According to PBE, a thin film exposing the (111) face of AuGa2 (around 7 Å in thickness) has a lattice parameter a of 4.391 angstrom, a mean nearest-neighbour (NN) spacing of 2.671 angstrom and a vertical distance between the top and bottom atoms of 5.233 angstrom.
According to PBE, the (100) surface of TiWO5 (space group Pmn21) (3.8 Å film) has an EA of 4.25 eV.
At the PBE+D3 level, the vacancy-ordered double perovskite Cs2SnBr6 (111) surface (thickness t = 18.7 Å) shows a calculated min. direct gap of 1.533 eV.
According to PBEsol, the ZnInAlO4 (11-20) surface (space group #160) (thickness t = 4.9 Å) (remark: doubtful: it includes the strain energy of another functional's geometry) has a surface formation energy of 1.47 J/m².
At the LAK level, neutral antisite Co on the Si sublattice (next to 3 Co and 1 Ni) in VCoNiSi3 (space group #160) (calculated in a cell of 24 atoms) shows a total spin magnetic moment of the cell of 1.001 Bohr magnetons and a maximum spin magnetic moment on a single atom of 1.765 Bohr magnetons.
At the rev-vdW-DF2 level, PdSeS (space group #29) shows a lattice parameter a of 5.772 angstrom, a unit-cell parameter b of 5.676 angstrom and a c of 7.430 angstrom.
According to PBEsol, the Cd2HgSTe2 (010) surface (space group #44) (thickness t = 6.7 Å) has an IP of 5.18 eV.
According to PBEsol, SiGe (space group #44) has a lattice parameter a of 3.932 angstrom, a unit-cell parameter b of 11.78 angstrom, a c of 5.556 angstrom, a volumetric mass density of 3.900 g/cm^3, a mean nearest-neighbour (NN) spacing of 2.378 angstrom and a mean interatomic distance between germanium and its 4 nearest neighbouring atoms of 2.425 angstrom.
According to r2SCAN, a neutral Ti-on-Hf antisite (site 1 of 4) in Hf4TiC2N3 (space group Cm) (30-atom cell, from the pure elements) has an E_f of 0.24 eV.
According to r²SCAN+rVV10, the (11-20) surface of Ge2SiC (space group P3m1) (8.8 Å film) has an EA of 4.68 eV.
At the PET-OMAD-S (machine-learned potential) level, CaBe2Ge2 (space group #129) shows a cell volume per atom of 15.5 Å^3/atom. When CaBe2Ge2 (P4/nmm) is measured, the volume is 16.03 Å³/atom (diffraction).
At the PBEsol+D3 level, Sn incorporated on the P sublattice (site 1 of 2) in Zn3P2 (space group #206) (1/16 substitution) (remark: doubtful: it includes the strain energy of another functional's geometry) shows a substitution energy of 1.75 eV.